DFT results

Calculations on the (100) surface of FrK2CrO4 in I-42m (15.9 Å film) with r²SCAN yield a maximum spin magnetic moment on a single atom of 0.841 μB.

With GGA-PBEsol, we obtain for the (100) surface of NbAu in Cmme (3.6 Å film) a WF of 4.40 eV.

Calculations on Pb<sub>Ta</sub> in 1T-TaS<sub>2</sub> (dopant: Pb, 25%) with DFT-LDA yield a mean density of states in a window of roughly ±0.4 eV centred on E<sub>F</sub> of 0.310 states/eV per atom.

With mBEEF, we obtain for the (110) surface of Hf3Pd5 in P4/mmm (12.0 Å film) a mean density of states in a window of roughly ±0.2 eV centred on E<sub>F</sub> of 0.530 states/eV per atom.

With HSE06+D3(BJ), we obtain for a 2D sheet of SbVS<sub>4</sub> in C2/m (1-layer) (remark: doubtful) a CBM depth below vacuum of 6.44 eV.

Calculations on the CoPTe(100) surface in Pmn2<sub>1</sub> (film 3.6 angstroms in thickness) with HSE (remark: doubtful: it includes the strain energy of another functional's geometry) yield a surface formation energy of 1.08 J m⁻².

With GGA-PBEsol, we obtain for Ti3As in I-4 a mean density of states in a window of roughly ±0.4 eV centred on E<sub>F</sub> of 0.904 states/eV per atom.

Calculations on Cd<sub>Hg</sub> (3-fold site) in HgBaSe<sub>2</sub> in Pmc2<sub>1</sub> (dopant: Cd, 25%) with HSE yield a lattice parameter a of 4.413 Å, a b-axis length of 15.02 Å, a lattice constant c of 7.680 Å, an average distance from the dopant site to its 3 nearest neighbors of 2.637 Å and a volumetric strain based on volume per atom of -0.169 %.

Calculations on the SnCsS<sub>3</sub>(110) surface in P-1 (film 7.2 angstroms in thickness) with GGA-PBEsol yield a CBM depth below vacuum of 3.09 eV.

Experimentally, Ba3SiI2 (Fddd) has a volume of 43.50 Å³/atom (diffraction). Calculations on Ba<sub>3</sub>SiI<sub>2</sub> in Fddd with HSE yield a cell volume per atom of 44.7 Å3/atom.

Calculations on V<sub>Rh</sub><sup>0</sup> (12-fold site) in Rh<sub>12</sub>Ce<sub>4</sub>Si in Im-3m (calculated in a cell of 34 atoms) with GGA-PBEsol yield a mean density of states in a window of roughly ±0.4 eV centred on E<sub>F</sub> of 0.978 states/eV per atom.

Calculations on CuBaO<sub>2</sub> in P3<sub>1</sub>21 with HSE (remark: doubtful: it includes the strain energy of another functional's geometry) yield a heat of formation of -1.48 eV/atom.